Computed values

Crystal; Space group; Case; Theory; Remark; Result; experiment
SnSSe; P-3m1; ultrathin sheet, 4 layers; DFT (LDA); -; electron affinity 5.2 eV; -
ordered FeS0.5Te0.5; -; ultrathin sheet; DFT (PBE); doubtful; work function 4.8 eV; -
Al; Fm-3m; -; DFT (r2SCAN); -; volume 16 Å³/atom; volume = 16.41 Å³/atom (diffraction)
C15 ZrV2; Fd-3m; Hf_Zr, 12.5% Hf; DFT (PBEsol); -; "lattice constant a 7.252 Å; mean distance from the doped site to its 16 nearest neighbours 3.025 Å; change in volume per atom -0.177 %"; -
TaNb2CN2; P3m1; -; DFT (PBE); -; energy of formation -0.9 eV/atom; -
CoCu; C2/m; -; MEAM (force field); -; lowest optical phonon at the zone centre (negative if imaginary) 108.3 cm⁻¹; -
Ni3In2Bi2; C2/m; -; SevenNet-l3i5 (machine-learned potential); -; lowest optical phonon at the zone centre (negative if imaginary) 63.86 cm⁻¹; -
Li2AgCd; F-43m; -; DFT (PBEsol); -; lowest optical phonon at the zone centre (negative if imaginary) 124.9 cm⁻¹; -
PtHgSn; F-43m; -; PET-OMat-S (machine-learned potential); -; energy of formation -0.2 eV/atom; -
beta-Ga2O3; C2/m; (100) surface, 17.9 Å film; DFT (PBEsol); -; calculated band gap 2.2 eV; bulk Ga2O3 (β, C2/m): optical gap = 4.7 eV (single crystal, (100) face, UV transmission)
ordered Sn0.2Si0.8C; P3m1; v_Si^{×} (site 1 of 4), 30-atom cell; DFT (PBEsol); -; "mean outward shift of the defect site's first shell of neighbours 0.344 Å; largest shift of a host atom 0.403 Å"; -
WNb; -; (100) thin film, about 10 Å thick, with Re for the outermost Nb; optB88-vdW; -; work function 4.5 eV; -
Li5CuO2S; P4/mmm; N substituting for S, 1 in 4; DFT (PBE); -; largest spin moment on one atom 0.475 μB; -
InGa2P2Sb; I-4m2; v_Ga^{×}, 30-atom cell; DFT (PBEsol); -; calculated gap between filled and empty levels 0.000 eV; -
W2MoSi5Ge; P1; -; DFT (PBE); -; energy of mixing from W2MoSi6 and W2MoGe6 in the C222 structure 18.40 meV/atom; -
Ba3NP; Pm-3m; -; vdW-DF-cx; -; calculated band gap 0.0 eV; -
TaWTe4; P-6m2; v_Te^{×} (next to 3 W), 24-atom cell, from the pure elements; PET-MAD-S 1.6 (machine-learned potential); doubtful: it includes the strain energy of another functional's geometry; defect formation energy 3.1 eV; -
KGaF4; I-4m2; Zn substituting for Ga, 1 in 5; DFT (PBEsol); -; "net spin moment of the cell 1 μB; largest spin moment on one atom 0.245 μB"; -
NiCuAl; P3m1; Al_Ni^{×}, 27-atom cell, from the pure elements; PET-OMat-S (machine-learned potential); -; defect formation energy -0.5 eV; -
Li6AgZn; R-3m; -; PET-OMat-S (machine-learned potential); -; volume 17 Å³/atom; -
ordered Mg0.25Zn0.75S0.75Se0.25; Amm2; -; mBJ; -; calculated band gap 3.3 eV; -
MgZn3Cd2O6; Cm; -; SevenNet-0 (machine-learned potential); -; "shear modulus (Hill average) 31.69 GPa; Young's modulus (Hill average) 87.08 GPa; highest zone-centre vibration of the computed cell 522.5 cm⁻¹; energy of mixing from MgZn5O6 and MgCd5O6 in the Cm structure 7.845 meV/atom; Poisson's ratio (Hill average) 0.374; longitudinal speed of sound in a polycrystal 5.375 km/s"; -
Al6N4AsP; Cm; -; DFT (PBE); -; energy of formation -0.9 eV/atom; -
NbVO5; Cm; -; DFT (r2SCAN); -; "lattice constant a 12.28 Å; lattice constant b 3.702 Å; lattice constant c 4.035 Å"; -
NbN; I4_1md; (110) slab, 7.2 Å film; r²SCAN+rVV10; -; calculated band gap 0.2 eV; bulk NbN (Fm-3m): band gap = 0 eV (a metal, no gap)
KI; Pm-3m; (110) slab, 9.2 Å film; PBE+SOC; -; calculated band gap 3.0 eV; bulk KI (rocksalt, Fm-3m): band gap = 6.0 eV
ordered MoS0.5Se0.75Te0.75; P3m1; -; hybrid DFT (HSE06); -; calculated gap between filled and empty levels 0.054 eV; -
IrPtSi2; Pmn2_1; (100) slab, 3.5 Å film; DFT (PBEsol); -; work function 4.7 eV; -
beta-Ge3N4; -; (0001) slab, 7.7 Å film; DFT (PBEsol); -; ionization energy 6.0 eV; -
orthorhombic LaInO3; Pnma; (001) surface, 8.7 Å film; DFT (PBE); -; surface energy 1.0 J/m2; -
RuFe2; Fmmm; (100) surface, 4.3 Å film; DFT (PBEsol); -; work function 3.7 eV; -
Rb2SnBr3I3; Fmm2; -; DFT (PBE); doubtful: the gap is so narrow that the bands may be inverted; hole mass (harmonic mean over directions) 0.665 m_e; -